{"formula": "GaBP2", "sg": "R3m", "case": "(11-20) surface, 5.2 Å film", "xc": "HSE06@PBE", "ionization potential (IP) [eV]": 4.56}
{"formula": "TaNbC2", "sg": "C2/m", "case": "(100) surface, 22.4 Å film", "xc": "PET-MAD-S 1.6 (machine-learned potential)", "surface energy [J/m2]": 1.48}
{"formula": "(001) C54-titanium disilicide surface", "case": "6.4 Å film", "xc": "PBE", "surface energy [J/m2]": 1.92}
{"formula": "ordered TlSe0.125S0.5Te0.375", "sg": "Cmm2, orthorhombic", "case": "neutral antisite Se on the S sublattice (Se_S) (site 1 of 3), 32-atom cell, from the pure elements", "xc": "LDA", "remark": "doubtful: it includes the strain energy of another functional's geometry", "E_f [eV]": 0.09}
{"formula": "WGe2", "sg": "I4/mmm", "case": "Al substituting for Ge, 1 in 18", "xc": "r²SCAN", "energy of substitution [eV]": -0.82}
{"formula": "CaBeZnGe2", "sg": "P4/nmm, tetragonal", "xc": "PET-MAD-S 1.6 (machine-learned potential)", "bulk modulus B [GPa]": 69}
{"formula": "Ti4FeCo3", "sg": "Im-3m, cubic", "xc": "PET-OMat-S (machine-learned potential)", "formation enthalpy [eV per atom]": -0.40}
{"formula": "Ga2Al2SnO8", "sg": "C2/m", "case": "neutral Ga vacancy, 39-atom cell, from the pure elements", "xc": "BLYP+D3(BJ)", "remark": "doubtful: it includes the strain energy of another functional's geometry", "E_f [eV]": 9.97}
{"formula": "(110) WSiO4 surface", "sg": "I4_1md, tetragonal", "case": "8.7 Å film", "xc": "r²SCAN", "ionization potential (IP) [eV]": 4.91}
{"formula": "rhombohedral antimony triselenide", "xc": "r2SCAN+D3(BJ)", "unit cell dimension a [Å]": 4.024, "length of lattice vector c [Å]": 28.89, "mass per unit volume [g cm⁻³]": 5.909, "mean NN distance [Å]": 2.829, "average interlayer spacing [Å]": 9.630, "experiment": "Sb2Se3 (R-3m): a = 4.02 Å (film, 15 nm, RHEED); Sb2Se3 (antimonselite, Pnma): density = 5.88 g/cm³"}
{"formula": "TaWSe4", "sg": "P-6m2, hexagonal", "case": "As replacing Se (As_Se) (next to 3 W), 1 in 16", "xc": "PBE+D3(BJ)", "unit cell dimension a [Å]": 3.358, "length of lattice vector c [Å]": 12.56, "average distance from the dopant site to its 3 nearest neighbors [Å]": 2.550, "atomic volume change ΔΩ/Ω0 [%]": -0.759}
{"formula": "NbSnS4", "sg": "P2/m, monoclinic", "case": "neutral native Sn interstitial (Sn_i), 24-atom cell, from the pure elements", "xc": "SevenNet-0 (machine-learned potential)", "remark": "doubtful: it includes the strain energy of another functional's geometry", "E_f [eV]": 0.73}
{"formula": "KLi3PbO4", "sg": "P-1, triclinic", "xc": "PBEsol", "static dielectric constant": 10.5}
{"formula": "ordered In0.5GaAl0.5O3", "sg": "R3, rhombohedral", "case": "Ge replacing Al (Ge_Al), 1 in 4", "xc": "LDA", "remark": "doubtful: it includes the strain energy of another functional's geometry", "energy of substitution [eV]": 5.00}
{"formula": "Ta5Si3", "sg": "Fmmm", "case": "Sb substituting for Si (10-fold site), 1 in 12", "xc": "PBEsol", "near-Fermi-level density of states (DOS, window half-width ≈ 0.4 eV) [states/eV per atom]": 0.387}
{"formula": "B2PN", "sg": "P-4m2, tetragonal", "case": "S replacing P (S_P), 12.5% S", "xc": "HSE06", "remark": "doubtful", "net magnetic moment of the simulation cell (spin only) [μB]": 0.000, "highest spin magnetic moment among all atomic sites [μB]": 0.000}
{"formula": "Cs3V2CrF12", "sg": "Amm2, orthorhombic", "xc": "HSE03", "magnetic moment per atom [Bohr magnetons per atom]": 0.39}
{"formula": "Mo4BCP2", "sg": "P-3m1, trigonal", "case": "As replacing P (As_P), 1 in 8", "xc": "PBE", "unit cell dimension a [Å]": 3.215, "length of lattice vector c [Å]": 11.56, "average distance from the dopant site to its 6 nearest neighbors [Å]": 2.648, "atomic volume change ΔΩ/Ω0 [%]": 0.837}
{"formula": "hcp elemental silver", "case": "substitutional In dopant (In_Ag), 4.17% In", "xc": "PBE", "unit cell dimension a [Å]": 2.938, "length of lattice vector c [Å]": 4.834, "average distance from the dopant site to its 12 nearest neighbors [Å]": 2.966, "atomic volume change ΔΩ/Ω0 [%]": 0.967}
{"formula": "Sn2SiGeO8", "sg": "Pmmm", "xc": "PBE", "remark": "doubtful: it includes the strain energy of another functional's geometry", "formation enthalpy [eV per atom]": -1.54}
{"formula": "Pb5Se4Te", "sg": "R-3m", "case": "(11-20) surface, 4.4 Å film", "xc": "LDA", "remark": "doubtful: it includes the strain energy of another functional's geometry", "surface energy [J/m2]": 0.34}
{"formula": "NbWC", "sg": "P3m1, trigonal", "xc": "LDA", "near-Fermi-level density of states (DOS, window half-width ≈ 0.2 eV) [states/eV per atom]": 0.360, "average vF [10⁵ m/s]": 6.293}
{"formula": "ordered Mg0.5Zn0.5Se", "sg": "P3m1, trigonal", "xc": "PBE", "cell volume per atom [Å³/atom]": 25.2}
{"formula": "η-MgZn2", "sg": "P6_3/mmc, hexagonal", "case": "Cd replacing Mg (Cd_Mg), 1 in 12", "xc": "PBEsol", "near-Fermi-level density of states (DOS, window half-width ≈ 0.4 eV) [states/eV per atom]": 0.252}